First-principles data

We ran LDA (VWN) on MnPt2Ni5 (No. 65) (on the lattice of MnFe2Ni5) and found that its electronic density of states near the Fermi level (within about 0.2 eV) is 1.615 states/eV per atom, its spin polarization near the Fermi level is -2.21 % and its largest local spin magnetic moment μ_spin is 2.590 μB. When SnH2F2 (No. 15) is calculated with r2SCAN+D3(BJ) (remark: doubtful), the volume per atom is 12.4 Å³/atom. When Cu4Ag3Sn3 (No. 156) is calculated with DFT-r2SCAN, the calculated bandgap is 0.00 eV. When V2Se3SH2 (No. 8) is calculated with TASK (remark: doubtful), the electron band mass is 0.91 m0. We ran DFT-PBEsol on AuSi2 (Pbca) (+4.5% shear strain between [100] and [001]) and found that its strain-induced change in total energy is 5.504 meV per atom and its shear stress σs is 2.271 GPa. We ran PBEsol+U on tetragonal ZrOS (P4/nmm) and found that its volume per atom is 13.4 Å³/atom. As measured, ZrOS (P213) has a volume of 15.40 Å³/atom (diffraction). We ran PET-OMat-S (machine-learned potential) on Cd3Hg2S4Te (No. 44) and found that its volume per atom is 28.3 Å³/atom. When C2H5O3Re (No. 14) is calculated with HSE06+D3, the lattice constant a is 6.444 Å, the b lattice parameter is 5.221 Å, the unit cell dimension c is 15.54 Å, the density is 3.525 g/cm³, the avg. NN distance rNN is 1.315 Å and the angle between the a and c axes of the conventional cell is 108.4 deg. Experiment gives C2H5O3Re (P21/c) a = 6.421 Å (single crystal, 150 K, single-crystal X-ray diffraction, on the paper's own axes). When Pb2Ta2O7 (No. 227) (on the lattice of Ca2Ta2O7) is calculated with DFT-r2SCAN, the bulk elastic modulus is 232 GPa. We ran DFT-PBEsol on GaAl3P2As2 (Amm2) (-1.6% biaxial strain in the (010) plane) and found that its volume per atom is 21.1 Å³/atom. When CaTiF6 (No. 225) is calculated with PBEsol+U, the calculated bandgap is 4.99 eV. When YTaN2O (No. 12) is calculated with DFT (LDA) (remark: doubtful: it includes the strain energy of another functional's geometry), the ΔHf is -2.27 eV per atom.